Calculated properties

TPSSh predicts that RbLi₂PSe₂S₂ in #42 has a computed VBM–CBM gap of 2.8 eV.
HSEsol gives AuInS2 in Pmn21 (on the lattice of AgInS2) a computed VBM–CBM gap of 0.0 eV.
hybrid DFT (HSE06) gives ZnCuTeF in P4/nmm a computed VBM–CBM gap of 0.0 eV.
hybrid DFT (HSE06) gives Ag₄Si in #65 a computed VBM–CBM gap of 0.0 eV.
DFT-PBEsol predicts that Sc₂ZnLi₂Se₄S in #8 has a computed VBM–CBM gap of 2.4 eV.
DFT-PBEsol predicts that BaIrSiO6 in P312 (-2% uniaxial strain along [11-20]) has a computed VBM–CBM gap of 0.0 eV.
Measurements on SnMgO3 (phase not stated) find an optical gap of 3.38 eV (film, direct allowed, spray-deposited from 1:1 Mg:Sn solution, annealed at 500 C, Tauc plot). M06-HF predicts that SnMgO₃ in #74 has a computed VBM–CBM gap of 11.2 eV.
optB88-vdW gives Mn₅Si in #155 (remark: doubtful: the cell isn't fully relaxed) a computed VBM–CBM gap of 0.0 eV.
In experiments on unstrained BP (F-43m), the band gap is 2.1 eV. hybrid DFT (HSE06) predicts that wurtzite BP in P63mc (-3% biaxial strain in the (0001) plane, other dimensions held) has a computed VBM–CBM gap of 1.3 eV.
hybrid DFT (HSE06) gives InHg₂AgSeS₃ in #8 a computed VBM–CBM gap of 0.6 eV.
DFT (LDA) predicts that SrMgCdN2 in I4mm (on the lattice of SrMgZnN2) (remark: doubtful: the gap is so narrow that the bands may be crossed or inverted) has a computed VBM–CBM gap of 0.1 eV.
rVV10 predicts that ScSb₂Se₂S₂Br in #12 (-2% uniaxial strain parallel to [010]) has a computed VBM–CBM gap of 1.3 eV.
hybrid DFT (HSE06) gives ZrSi₃C₄ in #115 a computed VBM–CBM gap of 1.4 eV.
DFT (r2SCAN) predicts that BiNaF₆ in #148 has a computed VBM–CBM gap of 3.7 eV.
hybrid DFT (HSE06) gives TlNa₂PO₄ in #121 a computed VBM–CBM gap of 4.8 eV.
In the lab, PtSe2 (1T, P-3m1) shows a band gap of 0.62 eV (film, bilayer, scanning tunneling spectroscopy). r2SCAN0 gives PtSe₂ in #227 a computed VBM–CBM gap of 2.0 eV.
DFT (r2SCAN) gives Zn₂CdS₂Se in #160 a computed VBM–CBM gap of 1.2 eV.
hybrid DFT (HSE06) predicts that TaVPd2Al2 in P-4m2 has a computed VBM–CBM gap of 0.2 eV.
DFT (LDA) gives Cd₂PCl₂ in #12 a computed VBM–CBM gap of 1.9 eV.
rVV10 predicts that Sn₃GeO₄ in #1 has a computed VBM–CBM gap of 1.7 eV.
hybrid DFT (HSE06) predicts that KTl2NbSe4 in I-42m has a computed VBM–CBM gap of 2.6 eV.
MS1 predicts that Hg₃Cd₃Se₂S₄ in #8 has a computed VBM–CBM gap of 0.4 eV.
In experiments on GeSe (orthorhombic, Pnma), the band gap is 1.1 eV (indirect). hybrid DFT (HSE06) gives GeSe in #156 a computed VBM–CBM gap of 0.6 eV.
HSE12s gives La2InGa3Al4 in Amm2 (-1.6% uniaxial strain along [001]) a computed VBM–CBM gap of 0.0 eV.
HSEsol gives BaSnTe2 in R-3m a computed VBM–CBM gap of 1.7 eV.
hybrid DFT (HSE06) predicts that BaAl2PtSi in I4mm has a computed VBM–CBM gap of 0.0 eV.
mBJ gives Cs2SrSn2Se2S2 in C2/m a computed VBM–CBM gap of 1.6 eV.
DD-RSH-CAM+SOC gives Rb₂TeSOF₄ in #8 a computed VBM–CBM gap of 5.9 eV.
HISS gives Ga2PBi in P3m1 a computed VBM–CBM gap of 0.0 eV.
In experiments on unstrained Y2O2S (P-3m1), the band gap is 4.8 eV. DFT (LDA) gives Y₂O₂S in #164 (in the Bi₂O₂S lattice) a computed VBM–CBM gap of 2.5 eV.
HSE06+D3(BJ) gives Ga₄TeSeS₂ in #8 a computed VBM–CBM gap of 1.7 eV.
hybrid DFT (HSE06) gives Ag₄O₃ in #141 a computed VBM–CBM gap of 0.0 eV.